Calculated properties

parkerite-type Pd3Bi2Se2 by r2SCAN => lattice constant a 11.91 angstrom, b-axis length 8.529 angstrom, c lattice constant 8.485 angstrom, density 9.501 g/cc, nearest-neighbor distance averaged over all atoms 2.573 angstrom, lattice parameter β (conventional cell) 133.4 degrees [expt.: a = 11.748, b = 8.433, c = 8.422 Å (293 K, X-ray powder diffraction, on the paper's own axes)]
ScGaNb2O8 (P-1) by r2SCAN0 => calculated VBM–CBM gap 5.98 eV